Computed values

[PBE] monoclinic yttrium tantalate in P21, N at the O position (site 2 of 4), site fraction 1/16: ΔE_sub = 5.05 eV
[PBEsol] tetragonal CaF4Mg in P4/mmm, Sc at the Ca position, site fraction 1/4 (remark: doubtful: the moment doesn't fit the electron count, so bands are partly filled on this k-mesh): net μ_spin per cell = 0.719 μ_B, max. atomic spin moment ms = 0.528 μ_B
[MACE-MPA-0+D3(BJ) (machine-learned potential)] boron nitride, O at the N position in a sheet, site fraction 1/16: ΔE_sub = -1.45 eV
[r2SCAN+rVV10] ilmenite NiTiO3 in R-3 (remark: not the ground state): max. atomic spin moment ms = 1.623 μ_B; vs expt.: ordered moment 2.25 μB (for Ni)